wurtz-stannite AgCd₂GaS₄
functional: HSE06
theoretical smallest valence-to-conduction band separation at the same k-point: 2.25 eV
bandgap calculated with spin–orbit coupling (SOC): 2.25 eV
lab value: band gap = 2.28 eV (single crystal, 297 K, optical absorption edge), optical gap = 2.15 eV (orthorhombic, 300 K)

TmPd2Si [Pnma], (201) surface
functional: r2SCAN
surface energy: 1.52 J/m^2

TlDyTe₄ [P4/nbm]
functional: r2SCAN+rVV10
remark: 4f moments left out
net magnetization: 0.00 μB/atom

Zr₃O [R32], nitrogen interstitial (Nᵢ)
functional: r2SCAN
N binding energy (one added atom): 3.89 eV
change in cell volume induced by one extra nitrogen atom: 0.2 Å³
ΔM_tot of the cell on adding one N atom: 0.00 μB

La₂Zn₁₇ [R3̄m], (0001) surface
functional: r2SCAN
non-dissociative N₂ adsorption energy with the r2SCAN functional: -0.32 eV

Fe₅SiB₂ [I4/mcm], aluminum interstitial (Alᵢ)
functional: r2SCAN
remark: with one B atom pushed out of its site
voltage for inserting one aluminum atom: -0.98 V
change in cell volume induced by one extra aluminum atom: 14.0 Å³

K₂Pd₂Sb [R3̄m]
functional: r2SCAN+rVV10
heat of formation: -0.34 eV/atom

Fe₃Sn₇ [Im3̄m], (100) surface
functional: r2SCAN
vacuum work function: 4.38 eV

beta-BaZn2As2 [I4/mmm]
functional: r2SCAN
heat of formation: -0.81 eV/atom

Mn3Fe2 [R-3m]
functional: r2SCAN
remark: the magnetic order is undecided
net magnetization: 0.00 μB/atom

HfGa₂ [I4₁/amd], (118) surface
functional: r2SCAN
surface energy: 1.42 J/m^2

ordered Ag₂Te₀.₅Se₂.₅ [I4/m], (321) surface
functional: r2SCAN
vacuum work function: 5.32 eV

Sc₆WO₁₂ [R3̄]
functional: r2SCAN+rVV10
V/N: 11.2 Å3/atom
lab value: volume = 11.66 Å³/atom (diffraction)

La₃AlSn₃ [Cmcm]
functional: r2SCAN
V/N: 30.4 Å3/atom

Ni₃P₂ [C2/m]
functional: r2SCAN
density ρ: 6.76 g/cm3
decomposition energy (negative if stable): 73 meV per atom
E_coh per atom: 4.59 eV/atom
density of states at the Fermi energy: 0.44 per eV per atom

Co₈Ni₃ [C2/m], neon interstitial (Neᵢ)
functional: r2SCAN
remark: with the framework broken
Ne binding energy (one added atom): -7.63 eV

CaY₂Ge₄O₁₂ [P4/nbm], (310) surface
functional: r2SCAN
remark: perhaps lowered by a distortion
surface energy: 1.15 J/m^2

ordered HgSe₀.₈S₀.₂ [R3m]
functional: r2SCAN+rVV10
net magnetization: 0.00 μB/atom

Ba₃CoO₅ [I4/mcm]
functional: HSE06
remark: the magnetic order is undecided
maximum local magnetic moment: 3.04 μB
magnetization: 0.00 T
E(lowest non-FM order) − E(FM): 0.0 meV per magnetic atom

CaPdF₆ [R3̄]
functional: a search for hops corrected in HSE06 (with a learned potential, which alone relaxed some or all structures)
remark: here with no correction for the supercell's size
F vacancy migration barrier for 3D diffusion (HSE06): 0.692 eV

Mn₇GaN [P4mm]
functional: r2SCAN
shear elastic modulus: 64 GPa
E-modulus: 154 GPa

MgBC [P-6m2], no spin
functional: r2SCAN
density ρ: 3.01 g/cm3
E_coh per atom: 5.18 eV/atom
density of states at the Fermi energy: 0.158 per eV per atom

Fe₂Zn₅ [P4/mbm], (310) surface
functional: RPBE
C adsorption energy (RPBE): 2.16 eV

Sc₃Co₇B₂ [P6₃/mmc]
functional: r2SCAN
theoretical bandgap energy: 0.00 eV